First-principles data

## ordered Ta0.5Nb0.5Tc(110) surface (space group Fm-3m), 4.5 Å thin film
SevenNet-0 (machine-learned potential) results
surface formation energy: 1.8 J m⁻²

## epsilon-Au3In(100) surface, 4.8 Å thin film
PET-OMat-S (machine-learned potential) results
surface formation energy: 0.5 J m⁻²

## cesium calcium chloride (CsCaCl3) (space group Cmmm), substitutional bismuth on the calcium site, ε_biaxial = -1.5%, strain plane (110) in the ordered-cell basis, doping level 1/6
HSE06+D3(BJ)-ATM results
theoretical largest spacing between adjacent energy levels near the Fermi level: 3.058 eV
theoretical energy gap between occupied and unoccupied states: 1.791 eV
total spin moment m_s of the cell: 1 μ_B
largest single-site spin moment (m_max): 0.296 μ_B

## beta-gallium oxide(100) surface (space group C2/m), 17.9 Å thin film
PBE results
IP: 7.0 eV

## tin dioxide (SnO2) (space group P3_221), (0001) surface, 6.3 Å thin film
PBE results
IP: 7.7 eV
expt.: SnO2 (rutile, P42/mnm): ionisation energy = 8.5 eV

## Zn2STe (space group P3m1), (11-20) surface, 6.1 Å film
LDA results
electron affinity: 3.6 eV

## zinc monoarsenide (ZnAs) (space group Pbca), (010) surface, 7.3 Å thin film
PW91 results
electron affinity: 3.9 eV

## wurtzite magnesium telluride(11-20) surface, 4.6 Å thin film
LDA results
IP: 6.2 eV

## Co2AgCu (space group Cm)
EAM (force field) results
Voigt–Reuss–Hill shear modulus: 39.67 GPa
Young's modulus (Voigt–Reuss–Hill average): 108.7 GPa
ν_VRH: 0.370
longitudinal acoustic velocity (polycrystalline average): 4.582 km/s
transverse acoustic velocity v_T in polycrystalline form: 2.080 km/s
Debye temperature (elastic): 296.2 K

## ordered In0.2Al0.8P (space group Cm)
HSE06 results
theoretical largest spacing between adjacent energy levels near the Fermi level: 1.836 eV
theoretical energy gap between occupied and unoccupied states: 1.836 eV

## cuprite (cuprous oxide), (111) surface, 4.8 Å thin film
PBEsol results
theoretical E_g: 0.8 eV
expt.: bulk Cu2O (Pn-3m): band gap = 2.1 eV (298 K)

## ordered Sc0.6In0.4N(010) surface (space group Immm), 9.1 Å thin film
PBEsol results
IP: 4.0 eV